{"formula": "CoVWN4", "sg": "P-4m2", "xc": "r²SCAN", "atomic volume [Å3/atom]": 10.6}
{"formula": "VMoC (vanadium molybdenum carbide)", "sg": "Pna21", "xc": "r²SCAN", "atomic volume [Å3/atom]": 11.6}
{"formula": "La2NiInO6 (lanthanum nickel indium oxide)", "sg": "Pc", "xc": "r²SCAN+U", "atomic volume [Å3/atom]": 12.8}
{"formula": "GeSb2O7", "sg": "P42/m", "xc": "r²SCAN+rVV10", "atomic volume [Å3/atom]": 11.5}
{"formula": "intermetallic CoNi2Cu", "sg": "P4/mmm", "xc": "r²SCAN", "atomic volume [Å3/atom]": 10.9}
{"formula": "GaV2N MAX phase", "xc": "r²SCAN", "atomic volume [Å3/atom]": 11.7}
{"formula": "B5AsN4", "sg": "P21/c", "xc": "r²SCAN+rVV10", "atomic volume [Å3/atom]": 11.3}
{"formula": "Zr2GeO6", "sg": "C2/c", "xc": "r²SCAN+rVV10", "atomic volume [Å3/atom]": 10.7}
{"formula": "LiFeP2O7", "sg": "C2", "xc": "r²SCAN+U", "atomic volume [Å3/atom]": 12.1, "measured": "LiFeP2O7 (P21): volume 11.60 Å³/atom (diffraction)"}
{"formula": "intermetallic Ti3OsIr", "sg": "C2/m", "xc": "r²SCAN", "atomic volume [Å3/atom]": 14.9}
{"formula": "PtBe", "sg": "P213", "xc": "r²SCAN", "atomic volume [Å3/atom]": 11.8}
{"formula": "Rb3AsTeSeS2", "sg": "Pnma", "xc": "HSE06", "atomic volume [Å3/atom]": 38.3}